1. RbBiF₄ [P3̄m1]: r2SCAN, harmonic lowest zone-centre optical mode frequency calculated with r2SCAN (negative if imaginary) -34 cm⁻¹, highest q = 0 phonon frequency from the analytic part of the r2SCAN dynamical matrix 431 cm⁻¹, lowest phonon frequency at cell-doubling wave vectors from r2SCAN (negative values denote imaginary modes) -34 cm⁻¹, largest imaginary phonon frequency (r2SCAN, given as negative, 0 if none) -34 cm⁻¹, highest r2SCAN phonon frequency 437 cm⁻¹
2. Y2SbAs [R-3m]: r2SCAN+rVV10, harmonic lowest zone-centre optical mode frequency calculated with r2SCAN (negative if imaginary) 126 cm⁻¹, highest q = 0 phonon frequency from the analytic part of the r2SCAN dynamical matrix 195 cm⁻¹, lowest phonon frequency at cell-doubling wave vectors from r2SCAN (negative values denote imaginary modes) 72 cm⁻¹, largest imaginary phonon frequency (r2SCAN, given as negative, 0 if none) 0 cm⁻¹, highest r2SCAN phonon frequency 211 cm⁻¹, mean phonon wavenumber at the r²SCAN level 139 cm⁻¹
3. Ca(OH)₂ [Pmn2₁]: r2SCAN+D3, harmonic lowest zone-centre optical mode frequency calculated with r2SCAN (negative if imaginary) 63 cm⁻¹, highest q = 0 phonon frequency from the analytic part of the r2SCAN dynamical matrix 3710 cm⁻¹, lowest phonon frequency at cell-doubling wave vectors from r2SCAN (negative values denote imaginary modes) -21 cm⁻¹, highest r2SCAN phonon frequency 3716 cm⁻¹; vs measured: Ca(OH)2 (brucite type, P-3m1): highest zone-centre phonon = 3645 cm⁻¹ (powder, infrared spectroscopy)
4. V₂Os [I4/mmm]: r2SCAN+rVV10, harmonic lowest zone-centre optical mode frequency calculated with r2SCAN (negative if imaginary) 192 cm⁻¹, highest q = 0 phonon frequency from the analytic part of the r2SCAN dynamical matrix 389 cm⁻¹, lowest phonon frequency at cell-doubling wave vectors from r2SCAN (negative values denote imaginary modes) 95 cm⁻¹, largest imaginary phonon frequency (r2SCAN, given as negative, 0 if none) 0 cm⁻¹, highest r2SCAN phonon frequency 389 cm⁻¹, mean phonon wavenumber at the r²SCAN level 235 cm⁻¹
5. KAlS₂ [I4̄2d]: r2SCAN, harmonic lowest zone-centre optical mode frequency calculated with r2SCAN (negative if imaginary) 73 cm⁻¹, highest q = 0 phonon frequency from the analytic part of the r2SCAN dynamical matrix 454 cm⁻¹, lowest phonon frequency at cell-doubling wave vectors from r2SCAN (negative values denote imaginary modes) -39 cm⁻¹, largest imaginary phonon frequency (r2SCAN, given as negative, 0 if none) -39 cm⁻¹, highest r2SCAN phonon frequency 522 cm⁻¹
6. Tm₃Lu₃AuBi₂ [P6̄2m]: r2SCAN, harmonic lowest zone-centre optical mode frequency calculated with r2SCAN (negative if imaginary) 58 cm⁻¹, highest q = 0 phonon frequency from the analytic part of the r2SCAN dynamical matrix 130 cm⁻¹, lowest phonon frequency at cell-doubling wave vectors from r2SCAN (negative values denote imaginary modes) -14 cm⁻¹, largest imaginary phonon frequency (r2SCAN, given as negative, 0 if none) -14 cm⁻¹, highest r2SCAN phonon frequency 144 cm⁻¹